DFT results

- VRh4 (I4/m, #87): GGA-PBEsol (remark: without LO-TO splitting) highest-frequency Γ mode without LO–TO splitting 235 cm^-1
- BaAgBi (P6_3/mmc, #194): GGA-PBEsol atomic volume 32.0 Å^3/atom; vs observed: volume = 32.39 Å³/atom (diffraction)
- La2InAl (P4/mmm): v2-sregTM density of states within about 0.2 eV of the Fermi energy 0.473 states/eV per atom, mean Fermi speed 3.563 10⁵ m/s
- CdB2SiO6 (R-3, #148): LDA+U electron band mass 0.61 m_e
- ErPtBi (F-43m, #216), using the ErPtSb cell parameters: rVV10+U density of states within about 0.2 eV of the Fermi energy 0.054 states/eV per atom, spin polarization ratio near the Fermi energy -8.44 %, largest on-site spin moment 3.022 μ_B
- V2MoSi (P4_2/mmc, #131): GGA-PBEsol formation energy from the elements -0.51 eV per atom
- Y2ZnAl3 (P3m1, #156): LDA density of states within about 0.2 eV of the Fermi energy 0.457 states/eV per atom
- SrNiZnAl2 (I4mm, #107): GGA-PBEsol atomic volume 18.8 Å^3/atom
- NaSbTi2O6 (C2/m, #12): PBEsol+U (remark: doubtful) electron band mass 1.27 m_e
- NaAlGeO4 (I-4, #82): GGA-PBEsol calculated band-gap energy 4.03 eV
- bcc Mo, +0.8% (111) biaxial strain: EAM (force field) strain energy Es 2.677 meV per atom, half-trace of the in-plane stress tensor (compression negative) 3.415 GPa
- HfWTi2C4 (R3m, #160), using the TaWTi2C4 cell parameters: HSE density of states within about 0.2 eV of the Fermi energy 0.161 states/eV per atom
- CrMoPt8 (P4/m, #83): r²SCAN formation energy from the elements -0.24 eV per atom
- FeNi5 (P-6m2, #187): GGA-PBEsol atomic volume 10.5 Å^3/atom
- Co2Fe3 (C2/m, #12), +1.2% (001) biaxial strain: GGA-PBEsol (remark: without LO-TO splitting) highest-frequency Γ mode without LO–TO splitting 292 cm^-1
- SrSeF6 (C2/m, #12): PET-MAD-S 1.6 (machine-learned potential) (remark: doubtful: it relaxed to a cell whose proportions differ from the given one's by over 8%) lowest q = 0 optical phonon frequency ν_opt (minus sign if imaginary) -49.16 cm^-1